WC run on hafnium nickel silicide HfNiSi2 in Pmn21 finished: V/N = 13.9 Å3/atom
PET-OMat-S (machine-learned potential) run on calcium manganese antimonide CaMnSb2 in I4/mmm, under 8 GPa pressure finished: V/N = 21.2 Å3/atom
GGA-PBEsol run on AlBP2 in C2/m finished: V/N = 14.5 Å3/atom
MACE-MPA-0 (machine-learned potential) run on ordered Sn0.75Si0.25O2 in Pmmm finished: V/N = 11.5 Å3/atom
GGA-PBEsol run on zirconium (Zr) in Ibam finished: V/N = 22.4 Å3/atom; vs measured: Zr (Im-3m): volume = 23.72 Å³/atom (diffraction)
GGA-PBEsol run on B3P2As in Cmc21 finished: V/N = 12.2 Å3/atom
PBE+D3(BJ) run on Hg2Sb2Te5 in P-3m1, biaxial ε_∥ = -2%, (0001) plane finished: V/N = 29.2 Å3/atom
r2SCAN+D4 run on silver monobromide (AgBr) in Fm-3m finished: V/N = 23.8 Å3/atom; vs measured: volume = 24.04 Å³/atom (diffraction)
PET-MAD-S 1.6 (machine-learned potential) run on ordered Mg0.75Cd0.125Zn0.125O in P2/m finished: V/N = 9.8 Å3/atom
MACE-MPA-0 (machine-learned potential) run on sodium chromium selenide NaCrSe2 in R-3m, biaxial ε_∥ = +2%, (0001) plane finished: V/N = 21.8 Å3/atom; vs measured: unstrained NaCrSe2 (R-3m): volume = 20.50 Å³/atom (300 K, diffraction)
GGA-PBEsol run on GaB3SbAs3 in R3m finished: V/N = 16.8 Å3/atom
BLYP run on MgZr2N3I in P4/mmm finished: V/N = 16.6 Å3/atom